First-principles data

* rhombohedral Cd$_{5}$Hg$_{2}$Te$_{7}$ (space group R3m): DFT (PBEsol) atomic volume 34.5 A^3/atom
* KSrSiO3F (space group P-6m2): DFT-LDA (remark: without LO-TO splitting) top zone-centre optical mode 1132 1/cm
* SrBaSb (space group I4/mmm): PET-MAD-S 1.6 (machine-learned potential) elastic constant C$_{44}$ 21.20 GPa, Voigt-Reuss-Hill Poisson ratio ν$_{VRH}$ 0.209, polycrystalline longitudinal sound velocity 3.398 km s⁻¹, polycrystalline transverse sound velocity 2.060 km s⁻¹, θ$_{D}$^el 199.2 K
* hexagonal trinickel carbide (Ni$_{3}$C) (space group P6$_{3}$22): DFT (PBEsol) formation energy 0.02 eV atom⁻¹ [measured: Ni3C (R-3c): formation enthalpy = 9 kcal/mol, or 0.098 eV/atom (298 K, approximate)]
* orthorhombic IrSn$_{4}$ (space group Ccce), uniaxially strained by +2% along [001]: DFT (PBEsol) theoretical bandgap 0.00 eV [measured: unstrained IrSn4 (I41/acd): band gap = 0 eV (a metal, no gap)]
* rhombohedral La$_{4}$Sn$_{3}$ (space group R$\bar{3}$), using the La$_{4}$Zn$_{3}$ cell parameters: r2SCAN meta-GGA DOS near E$_{F}$ (about ±0.4 eV) 0.644 states/eV per atom, G$_{H}$ 27.09 GPa, Young's modulus E in the Hill approximation 73.49 GPa, elastic constant C$_{11}$ 141.3 GPa, elastic constant C$_{12}$ 64.26 GPa, elastic constant C$_{13}$ 61.90 GPa
* orthorhombic Sr$_{2}$Mn$_{4}$GaSi$_{3}$ (space group Amm2): HSE06 hybrid DFT theoretical bandgap 0.00 eV
* tetragonal CsSnTe$_{2}$ (space group I4/mcm): HSE06 hybrid DFT theoretical bandgap 0.00 eV
* MgHg5Te6 (space group P3m1), +1% uniaxial strain along [11-20]: r2SCAN meta-GGA atomic volume 35.4 A^3/atom
* cubic Cs$_{2}$WI$_{6}$ (space group Fm$\bar{3}$m): PET-OMat-S (machine-learned potential) K$_{0}$ 5 GPa
* ZrGe (space group P63/mmc), started as NiAs type: LAK DOS near E$_{F}$ (about ±0.2 eV) 0.335 states/eV per atom, avg. Fermi velocity v$_{F}$ 4.683 10⁵ m/s
* rhombohedral CdTlSbS (space group R3m): HSE06 hybrid DFT DOS near E$_{F}$ (about ±0.2 eV) 0.031 states/eV per atom